Computed values

Formula, Symmetry, lab value, Method, Result
tetragonal CsAuCl3, No. 114, CsAuCl3 (Fm-3m): volume = 28.61 Å³/atom (diffraction), r2SCAN+rVV10, V/N 34.2 Å³ per atom
trigonal SnSeS, No. 156, -, r2SCAN, V/N 26.1 Å³ per atom
trigonal LiLuGe2O6, No. 149, -, r2SCAN, crystallographic density Dx 6.92 g cm⁻³; energy above the lowest-energy combination of other phases 76 meV atom⁻¹; crystal binding energy relative to isolated atoms 5.47 eV atom⁻¹
trigonal La3EuO4Se2, No. 156, -, "the Hubbard-I limit (on PBEsol, with multiplets scaled to measurement)", lanthanide valence in the Hubbard-I approximation 3; CT energy (filled bands → 4f) 2.1 eV